Computed values

ordered W0.5Mo0.5S2 [Cm, monoclinic] by GLLB-SC => calculated bandgap 1.3 eV; vs lab value: W0.5Mo0.5S2 (alloy, P63/mmc): band gap = 1.4 eV (photoluminescence at ambient conditions)
antifluorite Li2Se by DFT (PBEsol) => calculated bandgap 2.8 eV
CsI3 [Pnma, orthorhombic] by HSE06@PBE => calculated bandgap 2.7 eV; vs lab value: band gap = 1.79 eV (single crystal)
InGa2AlP4 [C2] by DFT (PBE) => calculated bandgap 1.6 eV
YScInN3 [C2/m], (100) surface, 14.7 Å film by DFT (PBEsol) => calculated bandgap 0.5 eV
In5P2Sb3 [Imm2], (100) surface, 8.9 Å film by DFT-LDA => calculated bandgap 0.9 eV
YInN2 [I41/amd], (001) surface, 7.0 Å film by DFT-LDA => calculated bandgap 0.0 eV
monoclinic HfO2 [P21/c], (001) surface, 7.8 Å film by DFT (PBE) => calculated bandgap 4.2 eV; vs lab value: bulk HfO2 (monoclinic, P21/c): band gap = 6.0 eV (approximate)
rock salt LiCl (001) surface, 12.9 Å thick by DFT (PBE) => calculated bandgap 5.9 eV; vs lab value: bulk LiCl (Fm-3m): band gap = 9.33 eV
BN (110) surface [F-43m, cubic], 7.6 Å thick by DFT (PBEsol) => calculated bandgap 2.4 eV; vs lab value: bulk BN (cubic (zincblende), F-43m): band gap = 6.0 eV (indirect)
ordered W0.5Mo0.5O3 [Amm2, orthorhombic], isolated sheet, 1-layer by DFT-LDA (remark: doubtful: the gap is so narrow that the bands may be crossed or inverted) => calculated bandgap 0.1 eV
CaMoO4 (001) surface [I41/a, tetragonal], 8.3 Å thick by HSE06 hybrid DFT => calculated bandgap 4.9 eV; vs lab value: bulk CaMoO4 (I41/a): band gap = 3.87 eV (powder, optical band gap)
Al2Cu (110) surface [Immm, orthorhombic], 11.3 Å thick by DFT (PBEsol) => calculated bandgap 0.0 eV; vs lab value: bulk Al2Cu (Al2Cu type, I4/mcm): band gap = 0 eV (a metal, no gap)
orthorhombic GeSe, isolated sheet, 1-layer by HSE06@PBE => calculated bandgap 1.6 eV; vs lab value: GeSe (Pnma): band gap = 1.26 eV (nanostructure, 4 layers, diffuse reflectance)
polar orthorhombic ZrO2 (100) surface, 10.5 Å thick by DFT-LDA => calculated bandgap 3.4 eV; vs lab value: bulk ZrO2 (phase not stated): band gap = 5.6 eV
wolframite-type NiWO4 (001) surface, 9.8 Å thick by HSE06 hybrid DFT => calculated bandgap 3.1 eV; vs lab value: bulk NiWO4 (wolframite, P2/c): band gap = 2.97 eV
Ni12AlGeSi2 [I4/mmm, tetragonal] by DFT (PBE) => calculated bandgap 0.0 eV
AuInSeTe [R3m, rhombohedral] by PBEsol+D3(BJ) => calculated bandgap 0.0 eV
c-BP by rSCAN => calculated bandgap 1.4 eV; vs lab value: band gap = 2.0 eV (adamantine, 300 K)
VNiP (110) surface [F-43m, cubic], 7.6 Å thick by DFT (PBE) => calculated bandgap 0.0 eV
Cd2SnO4 (010) surface [Pbam, orthorhombic], 10.0 Å thick by DFT (PBEsol) => calculated bandgap 0.7 eV
TaPbSe2 (11-20) surface [P-6m2, hexagonal], 5.1 Å thick by AM05 => calculated bandgap 0.0 eV; vs lab value: bulk TaPbSe2 (P-6m2): band gap = 0 eV (a metal, no gap)
CuO [P42/mmc, tetragonal] by AM05 => calculated bandgap 0.0 eV
ordered Sb2Se1.5Te1.5 (010) surface [C2/m, monoclinic], 8.3 Å thick by DFT (PBEsol) => calculated bandgap 0.9 eV; vs lab value: bulk Sb2Se1.5Te1.5 (alloy): optical gap = 0.09 eV (optical properties)